Simulation summary

compound, space group, theory, bulk modulus B_0 [GPa], expt.
CuGaSnS4, "I-4, #82", r2SCAN, 45, -
AgAsSe2, "R-3m, #166", r2SCAN+rVV10, 76, -
Ca2NH, Fd-3m, r2SCAN, 59, -
Ga2SiSe, "I-42d, #122", r2SCAN, 64, -
MgCd2ZnTe4, "I-4, #82", r2SCAN, 42, -
Ba5Au4, "Cmce, #64", PBEsol, 30, -
SrCoF5, "P21/c, #14", r2SCAN, 64, -
InAsO3, "Pnma, #62", r2SCAN, 124, -
zircon-type CaCrO4, -, r2SCAN, 80, "bulk modulus 103.7 GPa (powder, energy-dispersive X-ray diffraction in a diamond anvil cell)"
olivine-type Mg2SnSe4, -, r2SCAN+rVV10, 48, -
Tm2Cu2Hg, "P4/mbm, #127", r2SCAN, 86, -
ScAlO3 perovskite, Pnma, r2SCAN, 229, "bulk modulus 218 GPa (GdFeO3-type perovskite, isothermal, from high-pressure compression)"
Ta3NbSe2, "P4mm, #99", r2SCAN+rVV10, 86, -
Fe6Ge2B, "P-62m, #189", r2SCAN, 180, -
Ba5Sb3O, "I4/mcm, #140", r2SCAN+rVV10, 31, -
Cu2Ni3Se8, "C2/m, #12", r2SCAN, 75, -